Crystal  Space group  System  Theory  Remark  Computed band gap [eV]  expt.
orthorhombic NaLi2Lu3Rh3Sb3  Imm2  -  WC  -  0.38  -
Co2Ag2Cu  -  (001)-oriented slab, thickness: approx. 11 Å, indexing: ordered cell  PBEsol  -  0.00  -
YNiCu  -  (110)-oriented slab, around 9 Å in thickness, indices relative to the ordered structure's axes, outermost Cu exchanged for Ag  HSE06  -  0.00  -
orthorhombic silver aluminium selenide  Fdd2  -  r²SCANh  -  2.38  AgAlSe2 (I-42d): band gap = 2.7 eV (powder, diffuse reflectance)
Ba2AgCu  P21/m  (010) surface, 9.3 Å film  r²SCAN+rVV10  -  0.00  -
tetragonal HfNbAu (100)  P4/nmm  film thickness 3.4 Å  r²SCAN  -  0.00  -
monoclinic Nb4RuIrCo6  P2/m  -  PBEsol  -  0.00  -
YZrCo2  P4/mmm  -  HSE12s  -  0.00  -
triclinic Cu3AgGe2S6  P1  -  HSE06  doubtful  0.62  -
trigonal Nb2Se3  P3m1  2D slab, 2-layer slab  HSE06+D3(BJ)  -  0.00  bulk Nb2Se3 (P21/m): band gap = 0 eV (a metal, no gap)
orthorhombic TaNbN2 (100)  Imm2  film thickness 7.2 Å  HSE06  -  0.00  -
monoclinic ScSb5Se6Te3  Cm  -  HISS  -  1.06  -
Ag2TeI4  I4/m  (101) surface, 11.0 Å film  HSE06  -  2.46  -
tetragonal MgBeSe2 (110)  I-42d  film thickness 6.0 Å  MS1  -  2.95  -
tetragonal PtAg3  I4/mmm  -  PBEsol  -  0.00  -
rhombohedral InGa3AsSb3 (11-20)  R3m  film thickness 4.3 Å  HSE06  -  1.71  -